Computed values

Crystal; Space group; System; Method; Remark; Result; measured
antifluorite Mg2Ge; Fm-3m; (111)-oriented surface, 14.7 Å thin film; WC; -; ionization potential 3.28 eV; -
BaNbS3; P63/mmc; -; LAK; doubtful: it includes the strain energy of another functional's geometry; energy of formation -1.76 eV per atom; -
LaAgF4; R-3m; (11-20)-oriented surface, 6.2 Å thin film; HSE06@PBE; -; theoretical smallest direct gap 4.787 eV; -
WTi3C4; R-3m; neutral C_i center, 32 atoms per supercell; r²SCAN; -; density of states within about 0.4 eV of the Fermi level 0.267 states/eV per atom; -
Ge2Si3; C2/m; (001)-oriented surface, film thickness: 10.6 Å, termination: H; PBEsol; -; ionization potential 4.82 eV; -
ScAlP2; P3m1; Si substituting for P (next to 1 Al and 3 Sc), 5.56% Si; HSE06; doubtful; theoretical widest gap near the Fermi level 0.965 eV; -
CsCl-type HfCo; -; (110)-oriented surface, 11.1 Å thin film; PBEsol; doubtful; "density of states within about 0.2 eV of the Fermi level 0.771 states/eV per atom; largest spin moment on one atom 0.000 μB"; -
HfTa2Nb2C5; Cm; neutral V_C center (site 1 of 5), 30 atoms per supercell, pure elements as reference; revPBE; doubtful: it includes the strain energy of another functional's geometry; defect formation energy 0.50 eV; -
Li2GeTeO6; R3; neutral Te_Li center (3-fold site), 40 atoms per supercell; PBE; -; "mean outward shift of the defect site's first shell of neighbours 0.184 Å; largest shift of a host atom 0.306 Å"; -
In6Al; -; film with its surfaces parallel to the (100) planes, thickness ≈ 12 Å, Sn substituted for the outermost In; PBEsol; -; work function 3.88 eV; -
WMo2VS8; Pmm2; As substituting for S (next to 1 Mo and 2 W), 12.5% As; PBE+D3(BJ); doubtful; density of states within about 0.4 eV of the Fermi level 0.463 states/eV per atom; -
CuSe; P63/mmc; (10-10)-oriented surface, 6.7 Å thin film; PBE; -; work function 5.36 eV; -
GeSi2N4; I-42d; -; HSE06@PBE; -; theoretical band gap 4.83 eV; -
fluorite-type CoSi2; Fm-3m; (111) surface, 6.2 Å film; PBEsol; doubtful: it includes the strain energy of another functional's geometry; surface energy 1.64 J/m²; -
hexagonal graphite (C); -; 2D form, number of layers: 2; rev-vdW-DF2; doubtful; cleavage energy 0.39 J/m²; -
Si3Ge5; P-43m; -; r²SCAN; -; theoretical band gap 0.63 eV; -
V2AlO4; Imma; Mn substituting for V (6-fold site), 1 in 8; r²SCAN; -; "density of states within about 0.4 eV of the Fermi level 0.261 states/eV per atom; spin polarisation near the Fermi level 99.74 %; net spin moment of the cell 22 μB; largest spin moment on one atom 4.434 μB"; -
SiSn; R-3m; -; MACE-MPA-0 (machine-learned potential); -; energy of formation 0.16 eV per atom; -
In2GaAlP4; P3m1; (11-20)-oriented surface, 6.1 Å thin film; HSE06@PBE; -; electron affinity 4.16 eV; -
TaW; Cmmm; (010) surface, 13.9 Å film; WC; -; theoretical band gap 0.00 eV; -
clinoenstatite-type MgGeO3; -; (001)-oriented surface, 10.3 Å thin film; PBE+D3(BJ); -; theoretical band gap 2.09 eV; bulk MgGeO3 (Pbca): optical gap 5.68 eV (polycrystal, 295 K, diffuse reflectance)
TaCrN2; P-6m2; -; PBEsol; -; volume 9.4 Å³ per atom; -
1T-HfS2; P-3m1; Sb substituting for Hf, under +3% of biaxial strain in the (0001) plane, 1 in 9; r²SCAN+rVV10; doubtful; "net spin moment of the cell 0.521 μB; largest spin moment on one atom 0.072 μB"; -
KCl; -; -; PBE; -; lattice constant a 6.383 Å; a = 6.3 Å (fcc)